LiSbO₂ in P3m1, trigonal
functional: PBE+D3(BJ)
formation energy: -1.41 eV/atom

HfSnSSe3 in P3m1, +1.5% biaxial strain in the (0001) plane
functional: PBE+D3(BJ)
strain normal to the (0001) plane: -0.876 %

Er₃Cr₇BC in P6₃/mmc, hexagonal
functional: PBE
formation energy: 0.13 eV/atom

ordered W₀.₅Mo₀.₅O₃, nanosheet
functional: r2SCAN+SOC
remark: doubtful
electron affinity: 6.85 eV

AuScGa₂ in Fm3̄m, cubic
functional: PBE
volume: 17.9 Å³/atom

LaGeAs in I4̄m2, tetragonal
functional: MACE-MPA-0 (machine-learned potential)
elastic constant C11: 96.13 GPa
elastic constant C12: 57.15 GPa
elastic constant C13: 52.67 GPa
elastic constant C33: 122.3 GPa
elastic constant C44: 0.09 GPa

cubic cesium lead tribromide, uniaxial strain ε = -0.8% along [111]
functional: PW91
volume: 43.1 Å³/atom
expt.: unstrained CsPbBr3 (Pm-3m): volume = 40.45 Å³/atom (diffraction)

GdYP₂ in R3̄m, rhombohedral
functional: PET-OMat-S (machine-learned potential)
remark: without LO-TO splitting
highest zone-center phonon: 292 cm-1

GeSi3O8 in P3, -1.5% biaxial strain in the (0001) plane, other dimensions held
functional: r²SCAN
hole mass (harmonic mean over directions): 1.905 m_e
energy relative to the unstrained cell: 2.288 meV/atom
mean in-plane stress, positive in tension: -1.158 GPa

orthorhombic tridymite (silicon dioxide) in C222₁, orthorhombic, uniaxial strain ε = +1.5% along [010]
functional: revPBE
remark: doubtful
hole mass (harmonic mean over directions): 2.721 m_e

Pt₂PdNiSi₄ in Pm, monoclinic
functional: revPBE
formation energy: -0.56 eV/atom

NaYAsBr in P4/mmm, tetragonal, ε_biax = -2% in the (001) plane
functional: optB88-vdW
remark: doubtful
density of states within about 0.2 eV of the Fermi level: 0.030 states/eV per atom